Computed values

r²SCAN+rVV10 run on kesterite copper zinc germanium sulfide finished: lattice constant a = 5.285 Å, lattice constant c = 10.486 Å [observed: a = 5.342, c = 10.51 Å (X-ray diffraction)]
hybrid DFT (HSE06) run on KInTe₂O₆ [Pnma], r²SCAN-relaxed geometry finished: calculated band gap = 4.12 eV